[HSE06@PBE] HfSi3O8 (space group P3m1, trigonal): calculated min. direct gap = 6.181 eV
[GLLB-SC] SiO2 (space group P6_222, hexagonal) (remark: doubtful): directional harmonic mean hole mass ⟨1/mh*⟩⁻¹ = 2.593 m_e
[DFT (r2SCAN)] SnSiGe2 (space group Cm, monoclinic): volume per atom = 24.8 Å³ per atom
[DFT (r2SCAN)] GaB2N2P (space group P3m1, trigonal): CBM effective mass = 0.31 m_e
[PET-OMAD-S+D3(BJ) (machine-learned potential)] In4Ga4SSe7 (space group P3m1, trigonal): elastic constant C44 = 14.34 GPa, VRH Poisson's ratio = 0.269
[DFT (PBE)] MnP-type NiGe, +1.5% shear, axes [100] and [010]: mean nearest-neighbor separation = 2.355 Å, shortest bond length from Ge to its first coordination sphere = 2.355 Å, maximum first-shell bond length around germanium = 2.524 Å
[SevenNet-l3i5 (machine-learned potential)] SnSiGe (space group Cm): lowest zone-centre optic mode frequency (negative when imaginary) = 63.53 cm-1
[PET-MAD-S 1.6+D3(BJ) (machine-learned potential)] TaNbO5 (space group Pmn21): volume per atom = 13.8 Å³ per atom
[DFT (PBE)] InAlPSb (space group P3m1, trigonal) (remark: doubtful): elastic constant C44 = 21.31 GPa, VRH Poisson's ratio = 0.284, empirically predicted hardness HV = 3.963 GPa, polycrystalline longitudinal elastic wave velocity vl = 4.479 km/s, polycrystalline transverse sound velocity = 2.462 km/s, Debye temperature from elastic constants = 268.3 K
[DFT (PBEsol)] Hf3ZrN2 (space group Amm2, orthorhombic): density of states within about 0.2 eV of the Fermi energy = 0.431 states/eV per atom
[DFT (LDA)] La2AuCoSb4 (space group P-4m2), +1.5% biaxial strain in the (001) plane, other dimensions held: net magnetization = 0.19 μ_B/atom
[DFT (LDA)] simple cubic Sn (remark: doubtful): density of states within about 0.2 eV of the Fermi energy = 0.556 states/eV per atom
[DFT (PBEsol)] In4TeSeS2 (space group Pm, monoclinic), -0.75% (001) biaxial strain: volume per atom = 25.7 Å³ per atom
[DFT (PBEsol)] Bi3SbTe6, sheet, -2.4% in-plane biaxial strain: IP = 5.00 eV
[SevenNet-0 (machine-learned potential)] Ta2O5 (space group Cmmm, orthorhombic), [010] axis strained uniaxially by -0.75%: volume per atom = 14.1 Å³ per atom; vs measured: unstrained Ta2O5 (Pmmm): volume = 12.73 Å³/atom (diffraction)
[DFT (PBE)] CsCl-type FeAl: volume per atom = 11.9 Å³ per atom; vs measured: volume = 12.32 Å³/atom (diffraction)
[PET-MAD-S 1.6 (machine-learned potential)] Ag2TaNbO6 (space group R-3), -1% uniaxial strain along [0001]: volume per atom = 12.0 Å³ per atom
[DFT (PBE)] Tl-2201 (Tl2Ba2CuO6) (space group I4/mmm, tetragonal), +3% (100) biaxial strain: volume per atom = 17.1 Å³ per atom; vs measured: unstrained Tl2Ba2CuO6 (Cmce): volume = 15.87 Å³/atom (diffraction)
[PBE+D3(BJ)] W4SeS7 (space group Cm, monoclinic), -2.4% (100) biaxial strain: directional harmonic mean hole mass ⟨1/mh*⟩⁻¹ = 0.777 m_e, E_strained − E_unstrained = 19.98 meV per atom, ⟨σ∥⟩ (tension positive) = -7.709 GPa
[SevenNet-0 (machine-learned potential)] cubic RbPbBr3 (space group Pm-3m, cubic): volume per atom = 42.8 Å³ per atom
[RPBE] ZrTiSi2 (space group Pmmm, orthorhombic): volume per atom = 16.8 Å³ per atom
[MACE-MPA-0 (machine-learned potential)] Na2CO3 (space group C2/m, monoclinic), +1.2% (100) biaxial strain: volume per atom = 12.4 Å³ per atom; vs measured: unstrained Na2CO3 (C2/m): volume = 11.39 Å³/atom (110 K, diffraction)
[HSE06@PBE] MgGaInO4 (space group Imma, orthorhombic): calculated min. direct gap = 3.781 eV
[DFT (PBEsol)] Cd3Ga2O6 (space group R3m), +3% uniaxial strain along [11-20]: volume per atom = 13.3 Å³ per atom